PBEsol gives TiSiC2 (P3m1) a formation energy of -0.1 eV/atom.
PBEsol predicts that Al₄HfZrC₅ (R3m, No. 160) ((0001) biaxial strain, ε = -3%) has a N(E) within ~0.4 eV of E_F of 0.168 states/eV per atom, a strain energy of 34.20 meV per atom and a mean in-plane stress (negative in compression) of -16.22 GPa.
PBEsol predicts that ThCr2Si2-type SrPd₂Sb₂ ((001) biaxial strain, ε = +0.75%) has a lattice constant a of 4.648 angstrom, a c of 10.80 angstrom, a density of 7.742 g/cm3, a mean distance to the closest neighbouring atom of 2.829 angstrom, a shortest Sr–neighbor distance in the first coordination shell of 3.563 angstrom and a d_max from Sr to its first coordination shell of 3.964 angstrom. As measured, unstrained SrPd2Sb2 (high-temperature form, ThCr2Si2 type, I4/mmm) has a = 4.588, c = 10.737 Å.
PBEsol predicts that ordered Cd₀.₅Zn₀.₅S (P3m1, No. 156) has an electron effective mass of 0.14 m_0.
HSE06@PBE predicts that ordered Ga₀.₂₅Al₀.₇₅N (Pm, No. 6) (+3.6% axial strain in the [100] direction) has a calculated band gap E_g of 4.6 eV. Measurements on Ga0.25Al0.75N (alloy, wurtzite, P63mc) find a band gap of 5.25 eV (film, 300 K, deep-UV photoluminescence).
SevenNet-0+D3(BJ) (machine-learned potential) gives ordered Mg₀.₅Zn₀.₅Te (Pmn2₁, No. 31) (remark: without LO-TO splitting) a top zone-centre optical mode of 272 cm-1.
GLLB-SC gives CO2 (P3221) an electron effective mass of 1.31 m_0.
WC gives MgAgP (Pnma, No. 62) ((001) biaxial strain, ε = -1.5%) a calculated band gap E_g of 0.0 eV.
r2SCAN+rVV10 predicts that GeGa2Sb2Se7 (P3m1) has a density of 5.822 g/cm3, a mean distance to the closest neighbouring atom of 2.682 angstrom, a lattice constant a of 3.879 angstrom, a c of 22.07 angstrom and a d_avg (Se site to first-shell neighbours) of 2.765 angstrom.
HSE06 gives a nanosheet of TiSnS₄ (strained -2% along both in-plane axes) a VBM depth below vacuum of 6.8 eV.
MACE-MPA-0 (machine-learned potential) predicts that BiPbO₂ (P6₃/mmc, No. 194) (remark: without LO-TO splitting) has a top zone-centre optical mode of 431 cm-1.
PBE predicts that a nanosheet of AlTaSe₂Te₂ (uniaxial strain ε_xx = -3%, x ∥ shortest lattice vector) has a N(E) within ~0.2 eV of E_F of 0.303 states/eV per atom and a σ_2D (uniaxial, tensile positive) of -0.638 N/m.
PBE+D3(BJ) gives zinc germanium nitride (P3m1, No. 156) (+2.25% (0001) biaxial strain, out-of-plane dimension fixed) a strain energy of 12.86 meV per atom and a mean in-plane stress (negative in compression) of 7.404 GPa.
PBEsol predicts that Fe₂Mn (I4/mmm, No. 139) (remark: doubtful) has a N(E) within ~0.2 eV of E_F of 1.144 states/eV per atom, an average Fermi velocity of 3.231 10⁵ m/s, a spin polarisation near the Fermi level of -10.56 % and a maximum local spin moment of 1.497 Bohr magnetons.
PBEsol gives CaAl₂SnO₆ (R-3, No. 148) (P = 3 GPa) a mean atomic volume of 12 Å³ per atom.
PET-MAD-S 1.6 (machine-learned potential) predicts that TiWAl₆ (P4/mmm, No. 123) has a bulk elastic modulus of 122 GPa.